When CuZr₂O₅ (P2₁/c) is calculated with r²SCAN+U+rVV10, the density ρ is 5.94 g cm⁻³ and the formation energy ΔEcp relative to the most competing phases is 66 meV atom⁻¹.
When BaSrTcO5 (Pnma) is calculated with r²SCAN, the volume per atom is 14.1 A^3/atom.
We ran r²SCAN on the (101) surface of Ti4Os5Ge (C2/m) and found that its surface energy γ is 2.93 J/m².
When a (310)-oriented MgZrRu₂ surface (Fm3̄m) is calculated with r²SCAN, the surface energy γ is 2.05 J/m².
We ran r²SCAN on NbVC₂ (R3̄m) (remark: the magnetic order is undecided) and found that its maximum atomic magnetic moment μ_max is 0.32 Bohr magnetons, its Js is 0.00 T, its Fermi-level spin polarization magnitude is 0.00 % and its FM stabilisation energy against the most favourable competing order is -1 meV per magnetic atom.
When In2SiSe4 (I222) is calculated with r²SCAN+rVV10, the computed E_gap is 1.61 eV.
We ran r²SCAN on Cu2Sc2O5 (Pna21) and found that its volume per atom is 11.2 A^3/atom. When Cu2Sc2O5 (Pna21) is measured, the volume is 11.26 Å³/atom (diffraction).
When Y₂Pb₃O₂ (I4/mmm) is calculated with r²SCAN, the net spin moment is 0.00 Bohr magnetons per atom.